Simulation summary

Formula	Space group	Case	experimental value	Theory	Result
Ag1 Bi1 I4	Imma, no. 74	+4.5% [100]/[001] shear strain	Ag1 Bi1 I4 (alloy, Fd-3m): smallest direct gap 1.8 eV (film, UV-vis absorption)	PBE0@PBE	calculated smallest valence-to-conduction band gap at the same k-point 2.949 eV
In2 N2 S2 Zr1	P-6m2, no. 187	8 GPa	-	BLYP	atomic volume 18 Å3/atom